| Compound | Space group | System | experiment | Theory | Calculated widest DOS gap near the Fermi level EF [eV] | Calculated highest occupied to lowest unoccupied eigenvalue gap [eV] |
|---|---|---|---|---|---|---|
| Ga2TeSe | Cm | neutral missing Te atom (site 2 of 3), 36-atom simulation cell | GaTe0.5Se0.5 (alloy, monoclinic, C2/m): band gap 1.8 eV (nanostructure, photoluminescence) | SCAN | 0.708 | 0.708 |
| SrB4S7 | Pmn21 | - | - | HSE06@PBE | 3.780 | 3.780 |
| Hf3ZrO8 | Pmm2 | Ta substituting for Hf (site 2 of 2), 1 in 6 | - | GGA-PBEsol | 3.905 | 0.000 |
| Cd2ZnTe3 | Imm2 | - | - | PBE+D3(BJ) | 0.864 | 0.864 |